First-principles data

When CrF₆Sb in R3̄, No. 148 (+4.5% shear strain between [1-100] and [0001]) is calculated with r²SCAN+rVV10, the magnetic moment is 0.38 μB per atom.
When Ag₂F₆Zr in P3̄1m, No. 162 is calculated with SevenNet-l3i5 (machine-learned potential) (remark: doubtful: the cell is unstable against strain in DFT), the bulk modulus is 46 GPa.
We ran DFT-PBEsol on CuSiAsSe in R3m and found that its bulk modulus is 79 GPa.
We ran rev-vdW-DF2 on PbTe in P6₃/mmc, No. 194 (-2.4% biaxial strain in the (11-20) plane) and found that its energy relative to the unstrained cell is 6.829 meV/atom and its mean in-plane stress, positive in tension is -1.174 GPa.
When chalcopyrite As₂SiZn is calculated with DFT (r2SCAN) (remark: without LO-TO splitting), the highest zone-center phonon is 396 cm⁻¹.
When CuTa₃W₂ in P4/mmm, No. 123 is calculated with HISS, the volume is 16.3 Å³ per atom.
When Cs2MgTiTe4 in I-42m is calculated with DFT (LDA) (remark: doubtful), the hole mass (harmonic mean over directions) is 1.330 m_e.
When TaAlCo4 in F-43m (on the lattice of TaNiCo4) is calculated with TM, the density of states within about 0.2 eV of the Fermi level is 1.212 states/eV per atom.
We ran DFT (r2SCAN) on BiKS₂ in P3̄m1, No. 164 and found that its computed band gap is 1.59 eV. Experiment gives BiKS2 (R-3m) an optical gap of 1.55 eV (at room temperature, by diffuse reflectance, on a powder).
When Pt2CuB in P-3m1 is calculated with DFT (r2SCAN), the computed band gap is 0.00 eV.
When In₂MgSSeTe₂ in P1, No. 1 is calculated with DFT (r2SCAN), the computed band gap is 1.59 eV.
When ZrSiC2 in P3m1 is calculated with SCAN+rVV10, the volume is 13.3 Å³ per atom.
When BaCuIn5 in P4/mmm is calculated with hybrid DFT (HSE06) (remark: without LO-TO splitting), the highest zone-center phonon is 140 cm⁻¹.
We ran DFT (r2SCAN) on M'-O₄TaY (-2% biaxial strain in the (100) plane) and found that its volume is 11.9 Å³ per atom. Experiment gives unstrained O4TaY (P2/c) a volume of 12.22 Å³/atom (diffraction).
When Mo3Pt2Cu3 in P-4m2 is calculated with PET-OMat-S (machine-learned potential), the elastic constant C44 is 100.0 GPa, the Poisson's ratio (Hill average) is 0.351, the longitudinal speed of sound in a polycrystal is 4.848 km/s, the transverse speed of sound in a polycrystal is 2.321 km/s and the elastic Debye temperature is 319.9 K.
When AgAu₂Mg₃ in P4/mmm, No. 123 is calculated with SevenNet-l3i5 (machine-learned potential) (remark: without LO-TO splitting), the highest zone-center phonon is 235 cm⁻¹.